Computed values

SevenNet-0+D3(BJ) (machine-learned potential) run on O1-NiO2 in P-3m1, +0.8% uniaxial strain along [1-100] finished: strain-induced change in total energy = 0.426 meV per atom, uniaxial tensile stress (negative in compression) = 1.815 GPa
r²SCAN run on Au3 Nb3 V1 in P-6m2, no. 187 (remark: not the ground state) finished: magnetic moment = 0.3 μB per atom
PBEsol run on ordered VGe0.25Sn0.75 in Amm2, no. 38 finished: D(E) averaged from about 0.2 eV below to about 0.2 eV above E_F = 1.050 states/eV per atom
PBEsol run on Cu1 La3 O6 in P2/m, no. 10 finished: calculated electronic band gap = 0.8 eV
r2SCAN+SOC run on Ag2 Cu2 La1 Lu1 Zn6 in Imm2, no. 44 finished: D(E) averaged from about 0.4 eV below to about 0.4 eV above E_F = 0.445 states/eV per atom
LDA run on Al2 B6 Ga1 in R-3m, no. 166 finished: average volume per atom = 9 Å³/atom
r²SCAN run on ScGaSb2S6 in Pm (remark: doubtful: it relaxed to a cell whose proportions differ from the given one's by over 8%) finished: S-wave velocity of the polycrystalline material = 1.892 km/s, θ_D from elastic constants = 210.9 K
LMBJ run on Li3 O4 Ta1 in C2/m, no. 12 finished: calculated electronic band gap = 4.2 eV [measured: Li3 O4 Ta1 (alloy, Fm-3m): band gap = 4.65 eV]
r²SCAN run on Ag3CuPd2Sn2 in Amm2 finished: formation energy = -0.1 eV atom⁻¹
r²SCAN run on Sc2Zr2FeRuCo2 in I4mm, +2.4% biaxial strain in the (001) plane, other dimensions held (remark: without LO-TO splitting) finished: maximum zone-center phonon frequency (no LO-TO splitting) = 300 cm-1
rVV10 run on ordered WSe1.25Te0.75 in P3m1, no. 156, +1% uniaxial strain along [1-100] finished: min. optical phonon freq. at Γ (imag. as negative) = 13.63 cm-1
HSE06 run on Bi1 Cs1 Li2 in Pmmn, no. 59 finished: θ_D from elastic constants = 149.6 K
MACE-MPA-0 (machine-learned potential) run on Al1 As4 Ga1 Mg1 Sn1 in I-4, no. 82, at 4 GPa finished: average volume per atom = 25 Å³/atom
LDA run on Ca1 Ni1 Sn1 in P4/nmm, no. 129 finished: D(E) averaged from about 0.2 eV below to about 0.2 eV above E_F = 0.711 states/eV per atom
PBEsol run on InGa2BP4 in R3m, +1% biaxial strain in the (0001) plane (remark: without LO-TO splitting) finished: maximum zone-center phonon frequency (no LO-TO splitting) = 708 cm-1
HSE06 run on CaAl2PtPb in Fmm2 finished: average volume per atom = 22 Å³/atom